First-principles data

trigonal CrMoP4Ta2 in P3m1, No. 156 by PET-OMat-S (machine-learned potential) → compression modulus 194 GPa
orthorhombic Ba2Hf2O5S in Pmmm, No. 47, at a pressure of 12 GPa by PET-OMat-S (machine-learned potential) → average volume per atom 15 Å³/atom
orthorhombic AlO6TlZr2 in Amm2, No. 38 by SevenNet-0 (machine-learned potential) → lowest q = 0 optical phonon frequency ν_opt (minus sign if imaginary) 37.20 1/cm
Ca2TiZrO6 in P4/mmm by PET-OMAD-S+D3(BJ) (machine-learned potential) → average volume per atom 12 Å³/atom
monoclinic GaInN6Sc2Y2 in C2, No. 5 by GGA-PBEsol → ρ_calc 6.035 g/cm3, average nearest-neighbor distance 2.196 angstrom, lattice constant a 10.84 angstrom, cell parameter along the b axis 9.693 angstrom, cell parameter along the c axis 5.694 angstrom, angle between the a and c axes of the conventional cell 99.26 deg
rhombohedral Mo6SbTe8 in R-3, No. 148 by GGA-PBEsol → ρ_calc 7.932 g/cm3, average nearest-neighbor distance 2.716 angstrom, lattice constant a 10.01 angstrom, cell parameter along the c axis 12.44 angstrom, mean Te-site bond distance (CN = 4) 2.784 angstrom
hexagonal CrSi2 in P6_422, No. 181, -2.25% equibiaxial strain in (0001) by HSE → calculated direct band gap 1.692 eV [experimental value: unstrained CrSi2 (P6222): smallest direct gap 0.67 eV (optical absorption)]
monoclinic AlAs3Ga2 in Cm, No. 8 by PW91 → calculated bandgap 0.7 eV
MnCoNi2 in Pmmm, +1.5% uniaxial strain along [010] by LDA → net magnetic moment μ 1.4 Bohr magnetons per atom
trigonal Al3AsP2 in P3m1, No. 156 by PET-MAD-S 1.6 (machine-learned potential) → lowest q = 0 optical phonon frequency ν_opt (minus sign if imaginary) 80.36 1/cm
orthorhombic Ge2N3Na in Cmc2_1, No. 36, -0.75% [010] uniaxial strain by GGA-PBE → lattice constant a 9.985 angstrom, cell parameter along the b axis 5.806 angstrom, cell parameter along the c axis 5.197 angstrom, ρ_calc 4.636 g/cm3, average nearest-neighbor distance 1.930 angstrom, shortest Ge–neighbor distance in the first coordination shell 1.815 angstrom [experimental value: Ge2N3Na (Cmc21): a = 9.866, b = 5.783, c = 5.122 Å (powder, time-of-flight neutron diffraction, on the paper's own axes)]
tetragonal Ge2LaRu2 in I4/mmm, No. 139, +2% equibiaxial strain in (110) by GGA-PBEsol → average DOS within approximately ±0.2 eV of the Fermi level 0.485 states/eV per atom, energy difference ΔE with respect to the unstrained lattice 11.29 meV atom⁻¹, mean in-plane stress (negative in compression) 4.682 GPa
tetragonal Mo3W in P4/mmm, No. 123 by GGA-PBE → average volume per atom 16 Å³/atom
rhombohedral FePd4 in R-3m, No. 166, constrained to the FeCu4 lattice by GGA-PBE → average DOS within approximately ±0.2 eV of the Fermi level 1.027 states/eV per atom, spin polarization around the Fermi energy -6.41 %, highest spin magnetic moment among all atomic sites 2.714 μ_B
HfPtS4 in P2/m, -3.6% biaxial strain in the (100) plane by SevenNet-0+D3(BJ) (machine-learned potential) → lowest q = 0 optical phonon frequency ν_opt (minus sign if imaginary) 37.56 1/cm
tetragonal PbTiO3 in P4mm by rev-vdW-DF2 → average volume per atom 13 Å³/atom [experimental value: volume 12.63 Å³/atom (diffraction)]